FeMnNiPt [Pmmm], at 3 GPa
functional: DFT-PBEsol
magnetic moment: 0.00 μB/atom

cubic LaTiO3 [Pm-3m], at 8 GPa
functional: PBEsol+DMFT
largest lasting moment of a d shell in the paramagnet: 0.169 μB
largest instantaneous moment of a d shell: 1.317 μB
mass enhancement of the quasiparticles: 1.295

HfNiTi [Pnma]
functional: SevenNet-l3i5 (machine-learned potential)
shear modulus (Hill average): 21.73 GPa
Young's modulus (Hill average): 62.08 GPa
Poisson's ratio (Hill average): 0.428
longitudinal speed of sound in a polycrystal: 4.268 km/s
transverse speed of sound in a polycrystal: 1.512 km/s
elastic Debye temperature: 200.5 K

As₃Be₄K [P4/mmm]
functional: DFT-r2SCAN
shear modulus (Hill average): 32.34 GPa
Young's modulus (Hill average): 79.69 GPa
elastic constant C11: 147.8 GPa
elastic constant C12: 5.44 GPa
elastic constant C13: 19.34 GPa

PdTi [P4/nmm]
functional: DFT-PBEsol
volume: 15.3 Å³/atom
experimental value: PdTi (Pm-3m): volume = 16.08 Å³/atom (diffraction)

SeTeW [P1]
functional: rev-vdW-DF2
volume: 24.0 Å³/atom

KNbO3 [P4mm], +1% biaxial strain in the (110) plane
functional: DFT-PBEsol
volume: 13.0 Å³/atom
experimental value: unstrained KNbO3 (P4mm): volume = 12.98 Å³/atom (diffraction)

Ta2Ru3CrN6 [C2/m]
functional: BEEF-vdW
computed band gap: 0.00 eV

Cu₃Li [Pm-3m]
functional: DFT-HSE06
volume: 12.2 Å³/atom

FeHf₂Ir₃ [Cmmm], uniaxial strain ∥ [001]: -0.75%
functional: DFT (LDA)
density of states within about 0.2 eV of the Fermi level: 0.834 states/eV per atom
spin polarisation near the Fermi level: -39.75 %
largest spin moment on one atom: 1.823 μB

CrI3 [Pm-3m]
functional: DFT-HSE06
computed band gap: 0.00 eV
experimental value: CrI3 (phase not stated): optical gap = 1.3 eV (single crystal, 1.5 K, absorption edge, in saturating magnetic field, optical absorption)

Al₄As₅BiIn₂ [P3m1], -2.25% (0001) biaxial strain
functional: DFT-HSE06
computed band gap: 0.43 eV

sodium aluminum fluoride (Na₃AlF₆) [I4/mmm]
functional: MACE-MPA-0 (machine-learned potential)
volume: 14.9 Å³/atom
experimental value: Na3AlF6 (P21/c): volume = 11.72 Å³/atom (diffraction)

Pt₂S₈SnW [C2/m]
functional: DFT (LDA)
density of states within about 0.4 eV of the Fermi level: 0.358 states/eV per atom

RbBiSTe [R3m]
functional: DFT-r2SCAN
shear modulus (Hill average): 18.28 GPa
Young's modulus (Hill average): 46.31 GPa
elastic constant C11: 60.59 GPa
elastic constant C12: 19.23 GPa
elastic constant C13: 21.30 GPa

AgCd2AlSe4 [P1], P1 order with 50% unlike pairs
functional: PET-OMat-S (machine-learned potential)
energy relative to the Cm order: -1.517 meV/atom

CdCsMg₃Sb₃ [Pmm2]
functional: EV93
electron effective mass: 0.25 m_e

Fe₂MgPd₉ [P4/mmm]
functional: DFT-r2SCAN
volume: 14.6 Å³/atom

C₂Hf₃Sb [P6₃/mmc], +0.75% (0001) biaxial strain
functional: DFT-r2SCAN
computed band gap: 0.00 eV

CoNbRu₃Ti₃ [P4mm]
functional: DFT (LDA)
magnetic moment: 0.00 μB/atom

CSe₂Ti₆ [C2/m]
functional: SevenNet-l3i5 (machine-learned potential)
remark: without LO-TO splitting
highest zone-center phonon: 588 cm-1

Co₂Sc₃Zn [P4/mmm]
functional: HISS
density of states within about 0.2 eV of the Fermi level: 0.386 states/eV per atom
spin polarisation near the Fermi level: 47.78 %
largest spin moment on one atom: 1.621 μB

Co₄IrTa [F-43m]
functional: DFT-PBEsol
formation energy: -0.22 eV/atom

Mo₂N₅W₃ [Cm], (001)-plane biaxial strain: +1%, cell clamped out of plane
functional: DFT (LDA)
density of states within about 0.2 eV of the Fermi level: 0.534 states/eV per atom

FeRh₂S₄ [P-1], uniaxial strain ∥ [001]: +2%
functional: PET-OMat-S (machine-learned potential)
energy relative to the unstrained cell: 2.559 meV/atom
uniaxial stress, positive in tension: 2.439 GPa

AgAlZr [P-62m]
functional: DFT-PBEsol
elastic constant C33: 171.5 GPa
elastic constant C44: 76.91 GPa
Poisson's ratio (Hill average): 0.304
longitudinal speed of sound in a polycrystal: 5.389 km/s
transverse speed of sound in a polycrystal: 2.860 km/s
elastic Debye temperature: 361.0 K

VTiTaO6 [P42nm]
functional: PET-OMat-S (machine-learned potential)
volume: 11.2 Å³/atom

La₆O₂Sn₃ [I4/mmm], +1.6% (001) biaxial strain
functional: DFT-r2SCAN
volume: 29.8 Å³/atom

CoTa₃ [Cmcm], keeping the Ta₃Rh lattice
functional: DFT-HSE06
magnetic moment: 0.30 μB/atom

SnV2Te4 [C2/m]
functional: DFT-PBEsol
density of states within about 0.2 eV of the Fermi level: 0.573 states/eV per atom

InNi₂PdSb [P3m1]
functional: MACE-MPA-0 (machine-learned potential)
lowest optical phonon at the zone centre (negative if imaginary): 73.08 cm⁻¹

Zn2HgSe2Te [Cm], on the lattice of Cd2HgSe2Te
functional: DFT-HSE06
computed smallest direct gap: 0.713 eV